Computed values

When BaAlGe [P-6m2] is calculated with r2SCAN, the volume per atom is 28 Å³/atom.
As measured, CdSe (P63mc) has an ionisation energy of 6.6 eV (photoemission threshold). When a (10-10)-oriented surface of hexagonal cadmium selenide (15.2 Å thick layer) is calculated with HSE06, the E_vac − E_VBM is 6.2 eV.
When YNbO4 (C2/c) is measured, the optical gap is 4.4 eV (at an unstated temperature, from Tauc plots of transmittance, on a single crystal). We ran PBE0@PBE on a (100)-oriented surface of yttrium niobate (YNbO4) [P2_1] (15.6 Å thick layer) and found that its calculated band gap is 5.4 eV.
We ran LDA on neutral antisite titanium on the indium sublattice (Ti(In)) in Ti3InN4 [Pm-3m] (32-site supercell) and found that its density of states within about 0.4 eV of the Fermi energy is 0.391 states/eV per atom.